Computed values

Compound  Space group  System  Method  Remark  Highest zone-center phonon frequency [cm-1]  experiment
Sc2InN3  I4/mmm  -  PBE  without LO-TO splitting  559  -
MnFe2Pt4Pd5  Pmmm  -  SevenNet-l3i5 (machine-learned potential)  without LO-TO splitting  230  -
monoclinic arsenic telluride  -  -  PET-OMat-S+D3(BJ) (machine-learned potential)  without LO-TO splitting  198  highest zone-centre phonon = 200 cm⁻¹ (alpha, monoclinic, powder, 300 K, Raman spectroscopy)
rock-salt titanium carbide  Fm-3m  -2% uniaxial deformation along [001]  GFN1-xTB (tight binding)  without LO-TO splitting  449  -
YAlO3  P3m1  -  SevenNet-l3i5 (machine-learned potential)  without LO-TO splitting  744  -
ordered Ta0.5Nb0.5C  P-6m2  -  optB88-vdW  without LO-TO splitting  672  -
InAlO3  P6_3/mmc  constrained to the InGaO3 lattice  PBE  without LO-TO splitting  674  -
α2-trititanium aluminide  -  strained +1.2% in shear between [0001] and [1-100]  PET-MAD-S 1.6 (machine-learned potential)  without LO-TO splitting  307  -
In2YAlN4  Pm  -  PET-OMAD-S (machine-learned potential)  without LO-TO splitting  679  -
Ba3HfTi2O9  Amm2  -  MACE-MPA-0+D3(BJ) (machine-learned potential)  without LO-TO splitting  753  -
NaAu  Fd-3m  -  PBE  without LO-TO splitting  193  -
Hf2N2S  P6_3/mmc  -4.5% biaxial strain parallel to (0001)  PET-OMat-S (machine-learned potential)  without LO-TO splitting  698  -
W4GaSe8  F-43m  -  SevenNet-l3i5 (machine-learned potential)  without LO-TO splitting  281  -
Mg2HfZrO6  P4/mmm  -  SevenNet-0 (machine-learned potential)  without LO-TO splitting  842  -
Sr2MgWS6  I4/m  -  PET-OMAD-S (machine-learned potential)  without LO-TO splitting  426  -
LaScIn2O6  R32  -  MACE-MPA-0 (machine-learned potential)  without LO-TO splitting  609  -
ordered HgSe0.5Te0.5  P3m1  -  r2SCAN  without LO-TO splitting  158  -
wurtzite AlP  P63mc  -3.6% biaxial strain in the (11-20) plane  MACE-MPA-0+D3(BJ) (machine-learned potential)  without LO-TO splitting  445  -
Ru2CoNiSi8  C2/m  -  MACE-MPA-0 (machine-learned potential)  without LO-TO splitting  444  -
PbFCl-type SrFBr  -  -1% uniaxial deformation along [110]  PBE  without LO-TO splitting  280  -
B2NSb  P-6m2  -  rev-vdW-DF2  without LO-TO splitting  1026  -
GeSc2Se2Te2  Imm2  -  PET-MAD-S 1.6 (machine-learned potential)  without LO-TO splitting  232  -
InBNSb  R3m  -  PET-OMat-S (machine-learned potential)  without LO-TO splitting  861  -
CuGaSi  F-43m  -  PET-OMat-S (machine-learned potential)  without LO-TO splitting  270  -